Calculated properties

[r2SCAN] Ca2PSb2Sc2 (100) surface [I4/mmm], slab thickness = 7.2 Å: calculated electronic band gap = 0.0 eV
[r2SCAN] RbKS [Pnma], (110) surface, 10.6 Å film: calculated electronic band gap = 2.1 eV
[HSE06] ordered InTe0.5S0.5 (110) surface [Pmn2_1], slab thickness = 6.3 Å (remark: doubtful): calculated electronic band gap = 2.0 eV
[HSEsol] chromium gallium nitride Cr2GaN [R3m]: calculated electronic band gap = 0.0 eV
[rev-vdW-DF2] ordered GaTe0.5Se0.5 [P6_3mc]: calculated electronic band gap = 0.3 eV [experiment: GaTe0.5Se0.5 (alloy, monoclinic, C2/m): band gap 1.8 eV (nanostructure, photoluminescence)]
[PBEsol] intermetallic CaPtPdIn [F-43m]: calculated electronic band gap = 0.0 eV
[TASK] lithium orthoniobate [Pmn2_1]: calculated electronic band gap = 6.3 eV
[HSE06] Ga3AlAs2Sb2 [Cm], (010) surface, 8.4 Å film: calculated electronic band gap = 1.5 eV
[HISS] potassium hexafluoroiridate(V) [R-3m], (11-20) surface plane, slab thickness = 7.6 Å: calculated electronic band gap = 3.0 eV
[HSE12s] SrMgNiGa [R3m]: calculated electronic band gap = 0.0 eV
[HSE06] niobium telluride Nb2Te3 [C2/m], (100) surface plane, slab thickness = 6.2 Å: calculated electronic band gap = 0.0 eV
[HSE12] cesium rubidium platinum carbide CsRbPtC2 [P3m1], (11-20) surface plane, slab thickness = 5.5 Å: calculated electronic band gap = 1.1 eV
[HSE06] intermetallic IrAl3 (100) surface [P4_2/mnm], slab thickness = 6.5 Å: calculated electronic band gap = 0.0 eV
[DD-r²SCANH] AsBrSe [P2_1/m]: calculated electronic band gap = 1.7 eV
[PBEsol] intermetallic IrCo4Ag3 (11-20) surface [P3m1], slab thickness = 5.3 Å: calculated electronic band gap = 0.0 eV
[r2SCAN] PdPbF6 [R-3m], (11-20) surface, 11.0 Å film: calculated electronic band gap = 1.5 eV